DFT results

We ran DFT-LDA on Ga incorporated on the Si sublattice (site 2 of 2) in WSiC₂ (P3m1) (substitution level 1/8) (remark: doubtful: it includes the strain energy of another functional's geometry) and found that its substitution energy is 1.60 eV. We ran DFT (PBE) on PdNiGe (P4/nmm) and found that its density of states within about 0.4 eV of the Fermi level is 0.226 states/eV per atom. We ran DFT (PBE) on Cl incorporated on the O sublattice (next to 3 La and 1 Lu) in La₂Y₂Lu₂O₉ (P3m1) (substitution level 1/27) and found that its net spin moment of the cell is 1 μB and its largest spin moment on one atom is 0.077 μB. When Au₅Ag (C2/m) is calculated with DFT (PBE), the shortest distance between two atoms is 2.919 Å. When an atomically thin sheet of rhombohedral moly disulfide (1 monolayer) is calculated with PBE+rVV10L, the electron affinity is 4.21 eV. When MoS2 (P63/mmc) is measured, the electron affinity is 4 eV. We ran DFT-LDA on the (0001) surface of rhombohedral elemental antimony (18.4 Å thick) (remark: doubtful: the k-mesh, or the interpolation on it, may be too coarse) and found that its work function is 4.49 eV. As measured, Sb (R-3m) has a work function of 4.55 eV (polycrystal, preferred literature value). We ran DFT (PBEsol) on Cr incorporated on the Mn sublattice in MnN₂O₆ (Pa3̄) (substitution level 1/4) (remark: doubtful) and found that its substitution energy is 0.10 eV. When Sr2Fe4P3Br3 (Amm2) is calculated with PET-OMat-S (machine-learned potential), the volume is 22.2 Å³/atom. We ran DFT (r2SCAN) on SiGeN₂O (Cc) and found that its mean distance from Ge to its 4 nearest neighbours is 1.810 Å and its mean distance from Si to its 4 nearest neighbours is 1.701 Å. We ran SevenNet-l3i5 (machine-learned potential) on the (10-10) surface of δ′-NbN (P63/mmc) (5.2 Å film) and found that its surface energy is 1.78 J/m2. We ran PET-MAD-S 1.6 (machine-learned potential) on the (0 1 0) surface of BaSrBi (Imm2) (8.0 Å thick) and found that its surface energy is 0.52 J/m2. When TaNb₃O₁₀ (P1) is calculated with WC (remark: doubtful: it includes the strain energy of another functional's geometry), the energy of mixing from Nb2O5 and Ta2O5 in the C2/c structure is 0.529 meV/atom. When a neutral missing As atom (site 4 of 4) in Ga₅As₄Sb (Cm) (vs. pure elements, 30 atoms/cell) is calculated with DFT (r2SCAN) (remark: doubtful), the formation energy is 3.34 eV. We ran PW91 on the (112̄0) surface of SnGe₂SeTe₂ (P3m1) (4.2 Å thick) (remark: doubtful: it includes the strain energy of another functional's geometry) and found that its surface energy is 0.18 J/m2. We ran DFT (PBE) on O incorporated on the N sublattice (next to 3 Al and 1 In) in ScIn₃Al₂N₆ (P3m1) (substitution level 1/24) (remark: doubtful: the moment doesn't fit the electron count, so bands are partly filled on this k-mesh) and found that its net spin moment of the cell is 0.546 μB and its largest spin moment on one atom is 0.014 μB. When D024 HfPd3 (P63/mmc) is calculated with PET-OMAD-S (machine-learned potential), the volume is 15.5 Å³/atom. When it is measured, the volume is 15.57 Å³/atom (diffraction).